{"formula": "rutile tungsten(IV) oxide", "xc": "WC", "mean atomic volume [Å³ per atom]": 11.0, "measured": "WO2 (P21/c): volume 11.09 Å³/atom (diffraction)"}
{"formula": "orthorhombic Al3N2P", "sg": "Imm2", "xc": "PBE", "mean atomic volume [Å³ per atom]": 13.3}
{"formula": "monoclinic In4Al2P3As3", "sg": "Cm", "xc": "r²SCAN", "mean atomic volume [Å³ per atom]": 25.1}
{"formula": "tetragonal Ni3IrGe2Si2", "sg": "I4mm", "xc": "CHGNet 0.3.0 (machine-learned potential)", "mean atomic volume [Å³ per atom]": 13.1}
{"formula": "cubic ordered Hf0.25Zr0.75C", "sg": "Pm-3m", "xc": "PBEsol", "mean atomic volume [Å³ per atom]": 12.6}
{"formula": "MgZnSn2O6", "sg": "R3", "xc": "PBEsol", "mean atomic volume [Å³ per atom]": 11.6}
{"formula": "trigonal MoW2O9", "sg": "P-3m1", "xc": "PBEsol", "mean atomic volume [Å³ per atom]": 13.7}
{"formula": "tetragonal ordered Sn0.5Ge0.5O2", "sg": "I4_1md", "xc": "rigid-ion Morse (force field)", "mean atomic volume [Å³ per atom]": 10.7}